First-principles data

crystal & space group & system & functional & remark & volume per atom [Å³ per atom] & lab value \\
\hline
GeO$_{8}$SiSn$_{2}$ & Pmmm, #47 & (100) plane strained biaxially by -1% & rigid-ion Morse (force field) & - & 10.3 & - \\
AsTi & P6$_{3}$/mmc, #194 & - & PET-OMat-S (machine-learned potential) & - & 17.5 & - \\
PbSSeSn & R3m, #160 & (0001) plane strained biaxially by -1% & PET-MAD-S 1.6 (machine-learned potential) & - & 26.9 & - \\
D019 Ti3In & P63/mmc & - & SevenNet-l3i5 (machine-learned potential) & - & 18.2 & - \\
S$_{5}$Sn$_{2}$Te$_{3}$Ti$_{2}$ & Pm, #6 & (001) plane strained biaxially by +2.4% & PBE+D3(BJ) & - & 24.3 & - \\
C$_{3}$MoTa$_{2}$ & C2/m, #12 & -0.75% [001] uniaxial strain & DFT-r2SCAN & - & 10.9 & - \\
Hg4SSe3 & Cm & - & DFT-PBEsol & - & 28.1 & - \\
Au$_{3}$Ga$_{3}$Hf$_{2}$ & Amm2, #38 & -1.6% [001] uniaxial strain & MACE-MPA-0 (machine-learned potential) & - & 17.5 & - \\
Ti3VC2N2 & Cm & - & DFT-PBEsol & - & 9.3 & - \\
Li$_{2}$N$_{2}$Th & P$\bar{3}$, #147 & P = 9 GPa & MACE-MPA-0 (machine-learned potential) & doubtful & 12.2 & Li2N2Th (P-3) at ambient pressure: volume = 13.11 Å³/atom (diffraction) \\
HfTiV2O8 & Pm & - & DFT-PBEsol & - & 16.9 & - \\
KLaZr2O6 & Fm-3m & - & LDA+U & - & 13.6 & - \\